compound & space group & case & experiment & functional & remark & result \\
\hline
ScInGaAlO$_6$ & R3, No. 146 & +3% biaxial strain in the (0001) plane & - & GGA-PBEsol & doubtful & strain energy E$_s$ 22.22 meV/atom \\
GaB$_3$P$_4$ & Amm2, No. 38 & Imm2 order & - & PET-OMat-S (machine-learned potential) & - & atomic volume 13.9 Å^3/atom \\
Na$_3$CaYSe$_4$ & P$\bar{4}$3m, No. 215 & - & - & r²SCAN & - & atomic volume 30.7 Å^3/atom \\
scandium nitride (ScN) & Fm$\bar{3}$m, No. 225 & - & bulk modulus = 221 GPa (powder, synchrotron XRD in a diamond anvil cell to 53.9 GPa) & r²SCAN & - & K$_0$ 214 GPa \\
Fe$_4$Co$_3$Pd & P4/mmm, No. 123 & - & - & LAK & - & net spin moment 2.21 μ_B/atom \\
w-boron nitride & - & +2% biaxial strain in the (10-10) plane & unstrained BN (hexagonal, P63/mmc): band gap = 6.0 eV (direct) & HSE & - & theoretical electronic band gap 6.55 eV \\
Cd$_2$HgTe$_3$ & I$\bar{4}$m2, No. 119 & -2.4% biaxial strain in the (001) plane & - & WC & without LO-TO splitting & highest Γ-point phonon frequency 167 cm⁻¹ \\
KNa2AgO2 & I4mm & - & - & HSE & - & theoretical E$_g$^dir 3.684 eV \\